Computed values

Ti (P6/mmm), neutral Ti interstitial, 36-atom cell, from the pure elements; PBEsol; defect formation enthalpy ΔH_f 3.89 eV
AlInO3 (R32, #155); PBEsol+D3(BJ); formation energy per atom -2.34 eV per atom
InScCdO4 (R3m), N substituting for O (next to 3 Sc), 1 in 16; PBEsol; calculated widest DOS gap near the Fermi level E_F 0.669 eV; calculated gap between the highest occupied and lowest unoccupied levels 0.669 eV
ZrCsBr3 (P6_3/mmc, #194), (10-10) surface, 20.7 Å slab; PET-MAD-S 1.6 (machine-learned potential); surface formation energy 0.10 J/m2
PbSi5C6 (Cm, #8); r2SCAN; formation energy per atom 0.04 eV per atom
CdZnMg4O6 (Pm, #6); PBEsol; isotropic shear modulus μ (Hill approximation) 88.86 GPa; Hill-averaged Young's modulus 224.4 GPa; ω_max(Γ) of the simulation cell 595.0 cm-1; excess enthalpy over a mechanical mixture of P21/m Mg2ZnO3 and P21/m Mg2CdO3 14.27 meV per atom; polycrystalline Poisson's ratio ν (Hill average) 0.263; longitudinal wave velocity of the polycrystalline aggregate 7.352 km s⁻¹
GeSb2Te4 (R-3m, #166), Ge_Te× defect (next to 3 Sb and 3 Te), pure-element reservoirs, 28-atom supercell; SCAN (remark: doubtful: it includes the strain energy of another functional's geometry); defect formation enthalpy ΔH_f 0.25 eV
Nb5Ta3N8 (Pm, #6); PBEsol; lattice parameter a 5.112 Å; b-axis lattice constant 5.529 Å; c 5.911 Å
SnNbSe2Te2 (P2/m, #10), ultrathin sheet, 1 layer thick; PBE+D3(BJ); mean NN distance 2.687 Å; vertical distance between the top and bottom atoms 3.660 Å; lattice parameter a 3.633 Å; b-axis lattice constant 7.008 Å
zinc blende CdO; PET-OMAD-S (machine-learned potential); volume 16.2 A^3/atom; vs experiment: CdO (Fm-3m): volume 12.95 Å³/atom (diffraction)
In2SeS (P6_3mc, #186), ultrathin sheet, 2L; HSE06@PBE; calculated band gap 1.83 eV
Bi6Sb2Se7S5, ultrathin sheet; PBEsol+D3(BJ) (remark: doubtful); valence band maximum below the vacuum level 6.07 eV
HfZr2TiN4 (P2/m), neutral N vacancy (next to 1 Hf, 2 Ti and 3 Zr), 32-atom cell; r2SCAN; D(E) averaged from about 0.4 eV below to about 0.4 eV above E_F 0.357 states/eV per atom
In2Sc3N5 (R-3m, #166), Si_In defect, 1 in every 6 substituted; PBEsol; lattice parameter a 3.200 Å; c 38.59 Å; mean dopant-site bond length (CN = 6) 2.025 Å; relative change in volume per atom -2.894 %
vulcanite (CuTe), ultrathin sheet, 1 layer thick; revPBE+D3(BJ) (remark: doubtful); D(E) averaged from about 0.2 eV below to about 0.2 eV above E_F 0.330 states/eV per atom
CrMnTe2 (P-3m1), (11-20) surface, 6.3 Å film; PBE; mean NN distance 2.714 Å; height difference between the highest and lowest nuclei in the film 4.290 Å; minimum nearest-neighbour distance 2.701 Å
L21 GaMnCo2; PBE; volume 11.6 A^3/atom
Al3Sc2YN6 (C2/m, #12), V_N× defect (site 2 of 2), pure-element reservoirs, 36-atom supercell; optB88-vdW (remark: doubtful: it includes the strain energy of another functional's geometry); defect formation enthalpy ΔH_f 4.10 eV
GaInN2 (P-4m2, #115), -0.5% biaxial strain in the (001) plane, indexed on the ordered cell; PBE; calculated widest DOS gap near the Fermi level E_F 0.378 eV; calculated gap between the highest occupied and lowest unoccupied levels 0.378 eV; vs experiment: In0.5Ga0.5N (alloy, wurtzite, P63mc): band gap 1.75 eV (film, 295 K, optical absorption)
chalcopyrite GaCuSe2 (I-42d, #122), (110) surface, 4.0 Å slab; PBE+D3; electron affinity 3.69 eV; vs experiment: GaCuSe2 (I-42d): electron affinity 4 eV
Sn2GeSeTe2 (P3m1, #156), (11-20) surface, 4.3 Å slab; WC; valence band maximum below the vacuum level 4.68 eV
C38-type AlMnGe, (001) surface, 11.7 Å slab; PBEsol; magnetization M 0.70 μB/atom
SrBaO2 (P4/mmm, #123), (110) surface, 13.6 Å slab; SevenNet-l3i5 (machine-learned potential); surface formation energy 0.32 J/m2
Cu, (311) surface, 7.5 Å slab; PBEsol; surface formation energy 1.95 J/m2; vs experiment: Cu (Fm-3m): mean surface energy 1.73 J/m²